Computed values

HSE06 hybrid DFT run on CaMg5P4 in P-3m1 finished: computed E_g^dir = 2.79 eV, density ρ = 2.32 g/cc, energy above the convex hull of competing phases = 18 meV atom⁻¹
r2SCAN meta-GGA run on La3O3Se in R-3 finished: computed E_g^dir = 0.48 eV
HSE06 hybrid DFT run on MnAgBr4 in P21/c finished: computed E_g^dir = 0.30 eV
HSE06 hybrid DFT run on Ca2NCl in R-3m finished: computed E_g^dir = 3.47 eV
r2SCAN meta-GGA run on NbScN2 in P63/mmc finished: computed E_g^dir = 0.06 eV
HSE06 hybrid DFT run on Ba3WO6 in Fm-3m finished: computed E_g^dir = 4.13 eV
HSE06 hybrid DFT run on MgAg2SiS4 in I-42m finished: computed E_g^dir = 2.74 eV, computed band gap including spin-orbit coupling = 2.64 eV
HSE06 hybrid DFT run on CuC6O4N6H4 in P21/c finished: computed E_g^dir = 4.70 eV
HSE06 hybrid DFT run on Cr2NiS4 in C2/m finished: computed E_g^dir = 1.65 eV
r2SCAN meta-GGA run on Cd2SiTe4 in I-4 finished: computed E_g^dir = 1.47 eV
HSE06 hybrid DFT run on AlSr2O3Br in P21/c finished: computed E_g^dir = 5.18 eV
HSE06 hybrid DFT run on NaAlSe2 in I4/mcm finished: computed E_g^dir = 3.62 eV
HSE06 hybrid DFT run on defect chalcopyrite zinc gallium telluride finished: computed E_g^dir = 1.93 eV, computed band gap including spin-orbit coupling = 1.58 eV, density ρ = 5.48 g/cc, energy above the convex hull of competing phases = -16 meV atom⁻¹; vs measured: band gap 1.35 eV (defect chalcopyrite, 298 K), band gap 1.35 eV (defect chalcopyrite, 298 K, structure uncertain), density 5.67 g/cm³ (defect chalcopyrite, structure uncertain)
HSE06 hybrid DFT run on ordered MgSe0.5S0.5 in R-3m finished: computed E_g^dir = 3.72 eV, computed band gap including spin-orbit coupling = 2.75 eV, density ρ = 3.50 g/cc, energy above the convex hull of competing phases = 21 meV atom⁻¹
HSE06 hybrid DFT run on In2Cu2SeS3 in C2 finished: computed E_g^dir = 1.18 eV, density ρ = 4.94 g/cc, energy above the convex hull of competing phases = 4 meV atom⁻¹; vs measured: CuInSe0.5S1.5 (alloy, I-42d): band gap 1.33 eV (film, 295 K, optical transmission)
HSE06 hybrid DFT run on Al2Cu2Te3Se in C2 finished: computed E_g^dir = 2.05 eV